1. α-Sb2Te3: r²SCAN+D4 bulk modulus K 28 GPa; vs experiment: bulk modulus = 40 GPa (equation of state with B' = 4.0)
2. monoclinic KInP2 (space group P2_1, No. 4): r²SCAN+rVV10 bulk modulus K 33 GPa
3. orthorhombic Ca4Sc3N5 (space group Immm, No. 71): r2SCAN bulk modulus K 73 GPa
4. orthorhombic IrPTe (space group Pca2_1, No. 29): r2SCAN bulk modulus K 164 GPa
5. orthorhombic CaTi2O4 (space group Cmcm, No. 63): r²SCAN+U bulk modulus K 176 GPa
6. orthorhombic Zn2SiS2 (space group Pmn2_1, No. 31): r2SCAN bulk modulus K 80 GPa
7. orthorhombic Hf8Ti3Ta5Al12 (space group Cmm2, No. 35): r2SCAN bulk modulus K 140 GPa
8. hexagonal Fe3GaTe2 (space group P6_3/mmc, No. 194): PBEsol bulk modulus K 50 GPa